Simulation summary

compound	symmetry	system	observed	functional	V/N [Å³/atom]
ordered GaSb0.5P1.5	#119	-	-	PBEsol	23
CsAu3Te2	P-3m1	-	-	PET-OMat-S (machine-learned potential)	40
TiAgAl2	P-6m2	-	-	r²SCAN	16
zinc-blende GaSb	-	ε_biax = -2.4% in the (001) plane	-	PBE+D3	29
Pd	#225	-	volume = 14.75 Å³/atom (diffraction)	LDA	14
face-centered cubic Pb	-	-	volume = 30.32 Å³/atom (diffraction)	PBE	32
Ta2W3	#166	-	-	optB86b-vdW	17
GaBNP	#156	ε_biax = +3.6% in the (0001) plane	-	MACE-MPA-0+D3(BJ) (machine-learned potential)	12
rock-salt NaBr	#225	-	volume = 26.65 Å³/atom (305 K, diffraction)	PBE	27
zinc-blende CdS	#216	ε_biax = +1.2% in the (001) plane	unstrained CdS (F-43m): volume = 24.81 Å³/atom (diffraction)	WC	25
Ir3Ag	#221	-	-	PBE	15
HgBe3Te4	#215	-	-	PBE	26